DFT results

* Al<sub>7</sub>Cu<sub>6</sub>Co (#10): BEEF-vdW electronic density of states near the Fermi level (within about 0.4 eV) 0.267 states/eV per atom
* WNi (Pmma): hybrid DFT (HSE06) ΔH<sub>f</sub> 0.2 eV/atom
* monoclinic BiBaO<sub>3</sub> (#12): PET-OMAD-S (machine-learned potential) volume per atom 16 A^3/atom [measured: volume 16.42 Å³/atom (diffraction)]
* ZnCuSrAs<sub>2</sub> (#5): PET-OMAD-S (machine-learned potential) volume per atom 20 A^3/atom
* Fe4Sb4Se3S (P1), at 20 GPa: DFT-PBEsol volume per atom 15 A^3/atom
* AgY3As2Te2 (P-4m2): revTPSS computed band gap 1.1 eV
* Ge<sub>2</sub>H<sub>12</sub>B<sub>2</sub>N<sub>2</sub> (#14), at a pressure of 4 GPa: hybrid DFT (HSE06) computed direct band gap 4.569 eV
* NiLi<sub>4</sub>N<sub>2</sub> (#71): PET-OMat-S (machine-learned potential) (remark: not the ground state) lowest optical-branch frequency at the BZ center (negative for an imaginary mode) 178.8 cm^-1
* Sr3N2 (C2/m), -3% uniaxial strain along [100]: DFT-PBEsol conduction-band effective mass 0.23 m_0
* AuW<sub>4</sub>GeC<sub>2</sub> (#187): SevenNet-0 (machine-learned potential) bulk modulus B<sub>0</sub> 211 GPa
* CoTi (#221): DFT-PBEsol (remark: not the ground state) cell length a 2.938 Å, density ρ 6.991 g cm⁻³, average nearest-neighbour interatomic distance 2.545 Å [measured: a = 2.99 Å (A2, probably ordered as B2 type)]
* Al<sub>3</sub>Ag<sub>4</sub> (#107), (001) biaxial strain, ε = -1.2%: EAM (force field) strain energy per atom 1.517 meV atom⁻¹, average in-plane normal stress (+ tensile, − compressive) -1.233 GPa